Calculated properties

La3MnN5 (space group I4/mcm); r2SCAN+rVV10; atomic volume: 14.5 Å3/atom
Ge3TeSe2 (space group P3m1), (11-20) surface; r²SCAN; surface formation energy: 0.27 J/m^2
BGGS (space group P1, #1); HSE; computed energy band gap: 3.49 eV [measured: BaGa2GeS6 (R3): band gap 3.37 eV]
Zr4N5 (space group C2/m), interstitial N; r²SCAN; E_bind (single N interstitial): -1.05 eV; V(host + one N atom) − V(host): 4.4 Å^3; total magnetic moment of the cell with one extra N atom relative to the pristine cell: 0.00 μB